Calculations on ordered Hf0.75Zr0.25Se1.25Te0.75 (space group No. 6) with DFT (PBE) (remark: doubtful: it includes the strain energy of another functional's geometry) yield a ΔEf of -1.2 eV per atom.
With DFT-LDA, we obtain for NiAs-type RhBi an atomic volume of 20 A^3/atom. In experiments on it, the volume is 20.55 Å³/atom (diffraction).